DFT results

crystal	symmetry	case	method	remark	result	measured
orthorhombic indium monosulfide	-	-	hybrid DFT (HSE06)	-	computed least direct gap 2.42 eV; computed band gap with spin-orbit coupling 1.81 eV	smallest direct gap = 2.58 eV (orthorhombic, single crystal, 10 K, optical absorption), band gap = 2.07 eV (β, orthorhombic, indirect)
Sc7Sb9S24	P1	-	r²SCANh	-	magnetic moment 0.00 μB per atom	-
Ta3Te2	I4/mmm	-	r²SCAN+rVV10, from the optical spectrum	-	plasma energy of the free electrons 4.25 eV	-
CdZnTeSe	R3m	temperature: 300	Boltzmann equation in PET-MAD, on a structure that the potential relaxed and DFT didn't	-	share of the lattice thermal conductivity that is tunnelling between modes at 300 K by the Boltzmann equation in a learned potential 0.89 %; share of the heat-carrying phonons' scattering that is by four-phonon collisions at 300 K by the Boltzmann equation in a learned potential 19.3 %; free path beyond which half of the heat is carried at 300 K by the Boltzmann equation in a learned potential 121.6 nm; lattice thermal conductivity along a at 300 K by the Boltzmann equation in a learned potential 8.06 W/(m K); lattice thermal conductivity along b at 300 K by the Boltzmann equation in a learned potential 8.06 W/(m K); lattice thermal conductivity along c at 300 K by the Boltzmann equation in a learned potential 6.83 W/(m K)	-
hafnium oxide	Pnma	-	PBE0	-	electronic permittivity 3.59; lowest optical vibration at Γ 22 cm⁻¹; highest vibration at Γ, with the longitudinal shift 778 cm⁻¹	HfO2 (phase not stated): electronic permittivity = 4 (refractive index squared)
Pd8O4BrCl7	Pmm2	-	Meep, on r²SCAN with the gap of HSE06	-	wire-grid extinction ratio at 193 nm 60.2 dB; wire-grid transmittance at 193 nm 28 %	-
Ca2CrRuO6	P21/c	-	PBEsol with ACBN0's U's	-	mean U of the most electronegative anion's p shell by ACBN0 7.4 eV	-
NiGaAlO4	Imma	-	r²SCAN+U+rVV10	without scattering by spins	lattice thermal conductivity along a at 300 K by the Boltzmann equation in r2SCAN+U 27.97 W/(m K); lattice thermal conductivity along b at 300 K by the Boltzmann equation in r2SCAN+U 27.91 W/(m K); lattice thermal conductivity along c at 300 K by the Boltzmann equation in r2SCAN+U 27.42 W/(m K); mean lattice thermal conductivity with one isotope of each element at 300 K by the Boltzmann equation in r2SCAN+U 28.27 W/(m K); lattice thermal conductivity in its best direction at 300 K by the Boltzmann equation in r2SCAN+U 27.97 W/(m K)	-
NiPtS2	I4_122	-	DFT (r2SCAN)	-	formation energy -0.47 eV per atom	-
palladium disulfide	P2_1/c	-	hybrid DFT (HSE06)	-	computed least direct gap 1.79 eV	-
Zn2Ga2O5	Imm2	-	DFT (r2SCAN)	-	density 5.01 g/cm³; energy above competing phases 141 meV/atom; cohesive energy 4.32 eV/atom	-
Ag2Bi4O6(CO3)	Fmm2	-	HSE06 with spin-orbit coupling	-	band gap with spin-orbit coupling in HSE06 1.94 eV; spin splitting at the valence edge in HSE06 2 meV; linear coefficient of the valence edge's spin splitting in HSE06 0.06 eV Å; share of Rashba's pattern in the valence edge's spins in HSE06 60 %; share of the valence edge's spins on one axis in HSE06 99 %; overall share of the valence edge's spins on one axis in HSE06 99 %	-
ZnCoAlO4	Imma	-	DD-r²SCANH with spin-orbit coupling	-	computed band gap 5.04 eV	-
tetragonal perovskite lead titanate	-	-	G0W0 with spin-orbit coupling	-	computed band gap 3.31 eV	-
WAs2	C2/m	-	r²SCAN+rVV10	-	bulk modulus 165 GPa	-
Na3AgCu4O8	C2/m	-	r²SCAN+U	-	volume 11.5 Å³ per atom	-